Computed values

formula & space group & case & method & result & observed \\
\hline
CeCrS3 & Pnma, #62 & - & DFT-PBEsol & a-axis length 7.619 Å; lattice constant b 3.711 Å; c 12.70 Å; calculated density 5.333 g/cm^3; average nearest-neighbour interatomic distance 2.459 Å; separation of the closest pair of atoms 2.338 Å & a = 7.76, b = 3.79, c = 13.16 Å (on the paper's own axes) \\
VTeSe4 & C2/m, #12 & Bi_Te center, substitution level 1/6 & r²SCAN+D3(BJ) & a-axis length 12.20 Å; lattice constant b 3.656 Å; c 6.681 Å; ⟨d_NN⟩ (dopant site, 6-fold coordination) 2.824 Å; volume change per atom 0.098 % & - \\
Ba3ScNb2O9 & P-3m1, #164 & Cs_Ba center (site 2 of 2), substitution level 1/6 & DFT-PBEsol & a-axis length 5.789 Å; c 7.105 Å; ⟨d_NN⟩ (dopant site, 12-fold coordination) 2.944 Å; volume change per atom 0.628 % & - \\
Y8ZnP3Te4 & R-3m, #166 & Se_P center, substitution level 1/6 & DFT-r2SCAN & a-axis length 8.334 Å; c 21.09 Å; ⟨d_NN⟩ (dopant site, 6-fold coordination) 2.920 Å; volume change per atom 0.344 % & - \\
MgLa2InN & P4/mmm, #123 & Pb_Mg center, substitution level 1/6 & DFT-r2SCAN & a-axis length 5.126 Å; c 4.630 Å; ⟨d_NN⟩ (dopant site, 2-fold coordination) 2.628 Å; volume change per atom 1.285 % & - \\
CaGe3S4 & Pm, #6 & - & rVV10 & a-axis length 4.080 Å; lattice constant b 3.890 Å; c 11.32 Å & - \\
LuAu3 & Pmmn, #59 & - & DFT-r2SCAN & a-axis length 4.954 Å; lattice constant b 6.060 Å; c 5.071 Å; calculated density 16.71 g/cm^3; average nearest-neighbour interatomic distance 2.934 Å; separation of the closest pair of atoms 2.929 Å & - \\
In4P2AsSb & I-4, #82 & - & DFT-r2SCAN & a-axis length 6.121 Å; c 12.19 Å & - \\